formula, symmetry, method, result, measured
InGeS3, P-31m, HSE06 hybrid DFT, theoretical direct band gap 2.65 eV, -
Mg2HgZnS4, I-42m, r²SCANh, theoretical direct band gap 2.81 eV; theoretical E_gap with SO coupling 2.79 eV; mass per unit volume 4.08 g/cc; signed distance to the hull of all other phases (positive above) 28 meV/atom, -
orthorhombic BiTiNbO6, Pna21, HSE06 hybrid DFT, theoretical direct band gap 3.74 eV; theoretical E_gap with SO coupling 3.62 eV; mass per unit volume 6.69 g/cc; signed distance to the hull of all other phases (positive above) 24 meV/atom, -
tetragonal Zn2GaAsN4, I-4, HSE06 hybrid DFT, theoretical direct band gap 3.09 eV; mass per unit volume 6.04 g/cc; signed distance to the hull of all other phases (positive above) 42 meV/atom, -
half-Heusler YNiBi, -, HSE06 hybrid DFT, theoretical direct band gap 1.30 eV; theoretical E_gap with SO coupling 0.17 eV, -
trigonal MoSeS, P-3m1, HSE06 hybrid DFT, theoretical direct band gap 1.99 eV; theoretical E_gap with SO coupling 1.29 eV, "MoSeS (P3m1): band gap = 1.96 eV (film, 1 layer, 13 K, scanning tunnelling spectroscopy)"
tetragonal Hg2Cd2ZnSe5, I-4m2, HSE06 hybrid DFT, theoretical direct band gap 0.78 eV; theoretical E_gap with SO coupling 0.66 eV, -
monoclinic Bi11CrF36, C2, r²SCAN0, theoretical direct band gap 6.73 eV; mass per unit volume 8.12 g/cc; signed distance to the hull of all other phases (positive above) 45 meV/atom, -
tetragonal COF2, P-421m, HSE06 hybrid DFT, theoretical direct band gap 8.81 eV, -
tetragonal Ga2SnTe, I-42d, HSE06 hybrid DFT, theoretical direct band gap 0.69 eV; theoretical E_gap with SO coupling 0.49 eV, -
maricite-type AgMgVO4, -, HSE06 hybrid DFT, theoretical direct band gap 3.92 eV, -
hexagonal ZnMoN2, P63mc, HSE06 hybrid DFT, theoretical direct band gap 2.07 eV, -
monoclinic Ag2CdGeTe2Se2, C2, HSE06 hybrid DFT, theoretical direct band gap 0.72 eV; theoretical E_gap with SO coupling 0.56 eV, -
orthorhombic Mg3NF3, Pmmm, HSE06 hybrid DFT, theoretical direct band gap 3.50 eV; mass per unit volume 3.10 g/cc; signed distance to the hull of all other phases (positive above) 67 meV/atom, "Mg3NF3 (cubic, Pm-3m): density = 3.18 g/cm³ (X-ray density, powder X-ray diffraction)"
hexagonal Tl2ZrGe3O9, P63/m, HSE06 hybrid DFT, theoretical direct band gap 4.41 eV; theoretical E_gap with SO coupling 4.24 eV; mass per unit volume 5.98 g/cc; signed distance to the hull of all other phases (positive above) -15 meV/atom, -
orthorhombic Rb2LiAsO4, Cmc21, HSE06 hybrid DFT, theoretical direct band gap 5.71 eV; theoretical E_gap with SO coupling 5.67 eV, -